When Cu2AlGaSTe3 in P1, No. 1 is calculated with DFT (r2SCAN), the theoretical bandgap is 0.97 eV. We ran hybrid DFT (HSE06) on AgAlTe2 in P-4m2, No. 115 and found that its theoretical bandgap is 1.43 eV. When AgAlTe2 (chalcopyrite, I-42d) is measured, the band gap is 2.2 eV. We ran hybrid DFT (HSE06) on SrYScTe4 in P2/m, No. 10 and found that its theoretical bandgap is 1.25 eV. We ran hybrid DFT (HSE06) on BaNi3Ag2 in P6/mmm, No. 191 and found that its theoretical bandgap is 0.00 eV. When 27R-SiC ([1-100] axis strained uniaxially by -1.5%) is calculated with hybrid DFT (HSE06), the theoretical bandgap is 2.72 eV. In the lab, unstrained SiC (4H, P63mc) shows a band gap of 3.26 eV (300 K). We ran DD-r2SCANH on GeO2 in C2, No. 5 and found that its theoretical bandgap is 8.06 eV. When GeO2 (rutile, P42/mnm) is measured, the band gap is 4.68 eV. When N in C2/c, No. 15 (under 4 GPa pressure) is calculated with HISS, the theoretical bandgap is 9.97 eV. Experiment gives N2 (Pa-3) an optical gap of 8.5 eV (film, 6 K, VUV absorption). We ran AM05 on tetragonal PbTiO3 in P4mm and found that its theoretical bandgap is 1.76 eV.